MACE-MPA-0 (machine-learned potential) run on Pb3STeSe (space group C2/m), under biaxial strain of -1.2% in the (100) plane finished: volume per atom = 30.7 Å³ per atom
rVV10 run on C10H24Cu2N4O8 (space group P-1) (remark: not the ground state) finished: volume per atom = 8.4 Å³ per atom [measured: volume = 8.57 Å³/atom (123 K, diffraction)]
rev-vdW-DF2 run on 2H-NbS2, under biaxial strain of +1.5% in the (0001) plane finished: volume per atom = 19.2 Å³ per atom
r2SCAN run on Ca3HfSnO7 (space group I4mm) finished: volume per atom = 13.6 Å³ per atom
r2SCAN run on Ga3Pd2RhSc3 (space group P-62m) finished: volume per atom = 16.9 Å³ per atom
PET-MAD-S 1.6 (machine-learned potential) run on PbGaPt2Ca (space group P4/nmm), under biaxial strain of -2.4% in the (001) plane finished: volume per atom = 20.9 Å³ per atom
MACE-MPA-0 (machine-learned potential) run on CdAu5Pd6 (space group P2/m) finished: volume per atom = 16.9 Å³ per atom
rev-vdW-DF2 run on BeSe (space group P-3m1) finished: volume per atom = 18.4 Å³ per atom